Simulation summary

| compound | symmetry | system | experimental value | functional | volume [Å³/atom] |
|---|---|---|---|---|---|
| ordered In₀.₅Al₀.₅N | P3m1, trigonal | - | - | PBEsol | 13 |
| Ga₂NbTi | Pmmm, orthorhombic | -2.25% biaxial strain in the (001) plane | - | PBEsol | 15 |
| ordered PbHf₀.₅Zr₀.₅O₃ | Fm3̄m, cubic | - | - | PBEsol | 14 |
| 2H-LiNbS2 | P63/mmc | -3.6% uniaxial strain along [11-20] | unstrained LiNbS2 (P63/mmc): volume 15.49 Å³/atom (diffraction) | PBEsol | 15 |
| Ba₂LaO₆Ta | R3̄, rhombohedral | +1% biaxial strain in the (0001) plane | - | SevenNet-l3i5 (machine-learned potential) | 17 |
| NbRu3Al2 | Cmmm | +1.2% uniaxial strain along [001] | - | PBEsol | 14 |
| Al₂As₃Ga | P3m1, trigonal | - | - | PET-MAD-S 1.6+D3(BJ) (machine-learned potential) | 23 |
| K₄Ni₂O₆V | C2/m, monoclinic | - | - | PBE+U | 17 |